Computed values

Within CHGNet 0.3.0 (machine-learned potential), Pu2Co [P-62m] (+3.6% biaxial strain in the (0001) plane) is found to have a V/N of 21 Å³/atom.
BaV₂SnO₆ [#123] was studied in LDA+SOC, where its total magnetic moment per atom equals 0.0 μB/atom.
Ta₄Al₂₃ [#194] (using the V₄Al₂₃ cell parameters) was studied in HSE06 hybrid DFT, where its calculated bandgap energy equals 0.0 eV.
Within DFT (PBEsol), YScIn₂N₄ [#119] is found to have a calculated bandgap energy of 1.2 eV.
InGa3P2As2 [P3m1] was studied in r2SCAN meta-GGA, where its enthalpy of formation equals -0.4 eV/atom.
Within SG4, chalcopyrite ZnSnP₂ [#122] (+2% biaxial strain parallel to (110)) is found to have a V/N of 23 Å³/atom.
Mn₄AuC₂As [#187] was studied in r2SCAN meta-GGA, where its bulk modulus equals 139 GPa.
Within MACE-MPA-0 (machine-learned potential), Cd3MgS2Te2 [R3m] is found to have a softest optical mode frequency at q = 0 (negative if unstable) of 27.87 cm⁻¹.
Measurements on C18H8S4 (P21/c) find a volume of 12.03 Å³/atom (296 K, diffraction). C₁₈H₈S₄ [#14] was studied in HSE06+D3, where its V/N equals 12 Å³/atom.
Ba₂TlPCl₂ [#187] (+3% biaxial strain parallel to (0001)) was studied in r2SCAN meta-GGA (remark: doubtful), where its mh* (harmonic average over directions) equals 2.753 m_0.
Within BLYP, ordered CdSe₀.₅Te₀.₅ [#59] is found to have a density of states N(E) averaged over approximately EF ± 0.2 eV of 0.327 states/eV per atom.
ZrMnPt₂ [#123] was studied in DFT (PBEsol), where its second-order elastic constant C12 equals 159.1 GPa, its second-order elastic constant C13 equals 156.3 GPa, its second-order elastic constant C33 equals 359.3 GPa, its second-order elastic constant C44 equals 119.8 GPa, its largest atomic spin magnetic moment equals 2.943 μ_B and its orbital magnetic moment of the most magnetic element equals 0.034 μ_B.